Computed values

According to rMS-RPBEl, Hf$_5$Si (space group R32, rhombohedral) has a near-Fermi-level density of states (DOS, window half-width ≈ 0.2 eV) of 0.653 states/eV per atom.

At the LDA level, CoTe (space group P63/mmc) shows an atomic volume of 17 Å^3/atom.

At the TM level, B4P2AsSb (space group P-4m2) shows a CBM effective mass of 0.30 m_0.

At the HSE06 level, Bi$_2$Ga$_3$CuSe$_2$ (space group P-4m2, tetragonal) shows a near-Fermi-level density of states (DOS, window half-width ≈ 0.2 eV) of 0.030 states/eV per atom, a G$_{VRH}$ of 26.28 GPa, a VRH-averaged elastic modulus E of 67.29 GPa, an elastic constant C$_{11}$ of 95.63 GPa, an elastic constant C$_{12}$ of 21.53 GPa and an elastic constant C$_{13}$ of 38.99 GPa.

At the r²SCAN level, Fe$_5$Mn (space group F-43m, cubic) (P = 5 GPa) shows an atomic volume of 12 Å^3/atom.

At the HISS level, GaHg$_2$CuTe$_4$ (space group Cm, monoclinic) shows a theoretical bandgap of 0.5 eV.

According to HISS, rock-salt YN (space group Fm-3m) (-3% uniaxial strain along [001]) has an atomic volume of 14 Å^3/atom. In experiments on unstrained YN (Fm-3m), the volume is 14.50 Å³/atom (diffraction).

According to PET-OMAD-S (machine-learned potential), ordered TaSi$_{0.5}$Ge$_{0.5}$ (space group P2/m, monoclinic) has an atomic volume of 16 Å^3/atom.

According to r²SCAN, AlY$_3$N (space group Pm-3m, cubic) (under biaxial strain of +1.6% in the (111) plane) has a room-temperature resistivity of 27 μΩ cm.

At the HSE06 level, Rb2Ca2SbBi (space group P4mm) (-3% uniaxial strain along [100]) shows a theoretical minimum direct band gap of 1.796 eV.

At the PET-MAD-S 1.6 (machine-learned potential) level, CuAuCs$_4$As$_2$ (space group C2/m, monoclinic) (remark: without LO-TO splitting) shows a highest optical phonon frequency at Γ of 250 cm-1.

At the r²SCAN level, AlAg$_5$ (space group P4/mmm, tetragonal) (+0.75% uniaxial deformation along [100]) (remark: without LO-TO splitting) shows a highest optical phonon frequency at Γ of 242 cm-1.

At the PBEsol level, Al$_2$NiPd$_3$La$_2$ (space group P3m1, trigonal) shows an elastic constant C$_{33}$ of 112.4 GPa, an elastic constant C$_{44}$ of 28.39 GPa, an isotropic Poisson ratio (VRH) of 0.333, a v$_L$ (polycrystal) of 4.267 km s⁻¹, a transverse elastic wave velocity in the polycrystal of 2.133 km s⁻¹ and a Debye characteristic temperature from elastic data of 264.3 K.

At the LDA level, Ga$_2$SSe$_2$ (space group Cc, monoclinic) shows a m$_h$* (harmonic average over directions) of 0.488 m_0.

At the PBEsol level, WGaCN (space group P3m1, trigonal) shows an atomic volume of 12 Å^3/atom.

According to r²SCAN, AlFe (space group Imma, orthorhombic) has a distance from iron to the furthest atom in its first coordination sphere of 3.134 Å.

According to CAM-B3LYP, HfO$_2$ (space group Pca2$_1$, orthorhombic) (+1% uniaxial deformation along [100]) has a theoretical bandgap of 9.3 eV. Experiment gives unstrained HfO2 (amorphous) a band gap of 5.7 eV (electron energy loss spectroscopy).

At the PBEsol level, CsRbAg2Te2 (space group P-3m1) shows a Debye characteristic temperature from elastic data of 169.6 K.

At the PBEsol level, chalcopyrite ZnGeP$_2$ (space group I-42d, tetragonal) (biaxially strained by +1% in the (110) plane, cell otherwise fixed) (remark: without LO-TO splitting) shows a highest optical phonon frequency at Γ of 376 cm-1. Experiment gives unstrained ZnGeP2 (I-42d) a highest zone-centre phonon of 399 cm⁻¹ (optical phonon spectroscopy).

According to SevenNet-0 (machine-learned potential), ZrTiZn2Cu2In2 (space group P-4m2) (remark: doubtful: it relaxed to a cell whose proportions differ from the given one's by over 8%) has a softest optical mode frequency at q = 0 (negative if unstable) of -26.30 cm-1.

At the PBEsol level, C11b AlCr$_2$ (under biaxial strain of +1.6% in the (110) plane) shows a softest optical mode frequency at q = 0 (negative if unstable) of 206.8 cm-1.

At the PBEsol level, InAgIrMg (space group F-43m, cubic) shows a near-Fermi-level density of states (DOS, window half-width ≈ 0.2 eV) of 0.398 states/eV per atom, an average Fermi velocity of 7.945 10⁵ m/s, a G$_{VRH}$ of 31.77 GPa, a VRH-averaged elastic modulus E of 88.15 GPa, an elastic constant C$_{11}$ of 138.9 GPa and an elastic constant C$_{12}$ of 125.8 GPa.

According to PBEsol, InGa2 (space group Fd-3m) has a theoretical bandgap of 0.0 eV.

At the LDA level, Rh$_4$As$_4$Se$_3$S (space group Cm, monoclinic) (remark: doubtful: it includes the strain energy of another functional's geometry) shows a ΔH$_f$ of -0.6 eV/atom.

At the HSE06 level, RhSrSi (space group P4/nmm, tetragonal) (remark: without LO-TO splitting) shows a highest optical phonon frequency at Γ of 367 cm-1.

At the LAK level, NbCdBr4 (space group C2/m) (on the lattice of NbCdI4) shows a near-Fermi-level density of states (DOS, window half-width ≈ 0.2 eV) of 0.770 states/eV per atom.

According to r²SCAN, L12-ordered Pt$_3$Co (applied [110]–[001] shear of +3.6%) has a ⟨d$_{NN}$⟩ of 2.702 Å, a minimum first-shell distance around Pt of 2.702 Å and a distance from platinum to the furthest atom in its first coordination sphere of 2.772 Å.

According to HSE06, Li2Sr2PAs (space group P-6m2) has an atomic volume of 23 Å^3/atom.

According to r²SCAN+D3(BJ), BaSb$_2$O$_4$ (space group R-3m, rhombohedral) has an atomic volume of 19 Å^3/atom.

At the PBEsol level, NaCd2GaO4 (space group I-42m) shows a CBM effective mass of 0.19 m_0.

At the HSE06+D3(BJ) level, Lu2CCl2 (space group R-3m) (at 4.5 GPa) (remark: without LO-TO splitting) shows a highest optical phonon frequency at Γ of 591 cm-1.

According to vdW-DF-cx, Al$_2$Pt$_2$Ir (space group P-3m1, trigonal) has an atomic volume of 15 Å^3/atom.